Calculated properties

With r2SCAN, we obtain for CuAlS2 (P6_3/mmc) a volume of 19 Å³/atom. Experimentally, CuAlS2 (I-42d) has a volume of 18.57 Å³/atom (diffraction).

With r2SCAN, we obtain for CsBe4P3 (P4/mmm) a hole mass (harmonic mean over directions) of 0.330 m_e.

With LDA, we obtain for HfPd5Zn (P4/mmm) (on the lattice of NbPd5Zn) a density of states within about 0.2 eV of the Fermi level of 0.543 states/eV per atom.

With r2SCAN, we obtain for Cu2O (Pn-3m) a calculated smallest direct gap of 0.794 eV. Experimentally, Cu2O (Pn-3m) has a band gap of 2.17 eV (cuprite).

Calculations on Sn3Si2Ge (Imm2) (-1.5% biaxial strain in the (001) plane) with PET-OMat-S+D3(BJ) (machine-learned potential) yield a volume of 27 Å³/atom.

With r2SCAN, we obtain for Li2TaBiO6 (R3) (+1% biaxial strain in the (0001) plane) a lattice constant a of 5.264 Å, a lattice constant c of 13.92 Å, a density of 7.455 g/cm³, a mean distance to the nearest neighbour of 1.984 Å, a shortest distance from Ta to its first shell of neighbours of 1.944 Å and a longest distance from Ta to its first shell of neighbours of 2.037 Å.

With r2SCAN+rVV10, we obtain for Sc4Al3 (P6/mmm) a density of states within about 0.2 eV of the Fermi level of 1.070 states/eV per atom.

Calculations on TaPd2 (Immm) (-0.75% biaxial strain in the (100) plane) with vdW-DF-cx yield a density of states within about 0.2 eV of the Fermi level of 0.578 states/eV per atom, a mean Fermi velocity of 5.186 10⁵ m/s, an energy relative to the unstrained cell of 1.975 meV/atom and a mean in-plane stress, positive in tension of -2.640 GPa.

Calculations on K2Li2ThS4 (C2/m) with r2SCAN+D4+SOC (remark: doubtful) yield a mean electron mass of 0.96 m_e.

With HSE06, we obtain for BaSrBiSbO6 (R3) (remark: without LO-TO splitting) a top optical phonon of 696 cm-1.

With HISS, we obtain for ordered In0.25Ga0.75As (Pmm2) (+0.5% biaxial strain in the (010) plane) a lowest optical phonon at the zone centre (negative if imaginary) of 66.06 cm⁻¹.

With WC, we obtain for Co4N (Pm-3m) (-2% uniaxial strain along [111]) a net moment of 1.2 μB/atom.